Computed values

hexagonal ZnRuSr (P6̄m2)
functional: HSEsol
remark: doubtful: it relaxed to a cell whose proportions differ from the given one's by over 8%
mean atomic volume: 22 Å^3/atom

orthorhombic Mo₆NbW (Amm2)
functional: SOGGA
mean atomic volume: 16 Å^3/atom

tetragonal CuCaGe (P4/nmm)
functional: DFT-HSE06
mean atomic volume: 20 Å^3/atom
measured: CuCaGe (Pna21): volume 19.46 Å³/atom (diffraction)

tetragonal KHI₂ (I4/mcm)
functional: DFT-PBEsol
mean atomic volume: 34 Å^3/atom